We ran LDA on MoTi(010) surface in Cmme (4.5 Å film) and found that its mean nearest-neighbour distance is 2.568 Å, its slab thickness between the outermost nuclei is 2.153 Å and its closest atom–atom distance is 2.564 Å.

We ran PBE on PdTe2 in Pa-3 and found that its atomic volume is 24.9 Å³ per atom. In experiments on PdTe2 (P-3m1), the volume is 23.90 Å³/atom (113 K, diffraction).

We ran LDA on CuAg in P4/nmm and found that its D(E) averaged from about 0.2 eV below to about 0.2 eV above E<sub>F</sub> is 0.281 states/eV per atom and its mean carrier speed at the Fermi energy is 10.77 10⁵ m/s.

We ran r²SCAN on Al<sub>3</sub>NPSb(010) surface in Cm (7.3 Å film) and found that its IP is 5.20 eV.

We ran MACE-MPA-0+D3(BJ) (machine-learned potential) on ordered K<sub>0.5</sub>Na<sub>0.5</sub>Ta<sub>0.5</sub>Nb<sub>0.5</sub>O<sub>3</sub> in F-43m and found that its atomic volume is 12.8 Å³ per atom.

We ran PBE on Te on the As site in ordered AlP<sub>0.75</sub>As<sub>0.25</sub> in R3m (1 in 4) and found that its cell parameter a is 3.945 Å, its unit-cell edge length c is 38.69 Å, its average bond length at the dopant site (4 nearest neighbors) is 2.685 Å and its relative change in mean atomic volume is 1.049 %.

When V<sub>3</sub>Ta<sub>2</sub>CN<sub>4</sub>(110) surface in I4/mmm (8.4 Å film) is calculated with PBEsol, the D(E) averaged from about 0.2 eV below to about 0.2 eV above E<sub>F</sub> is 0.598 states/eV per atom.

We ran revTPSS on ordered W<sub>0.5</sub>Mo<sub>0.5</sub>Al<sub>3</sub> in P-1 and found that its net magnetization is 0.12 μB per atom.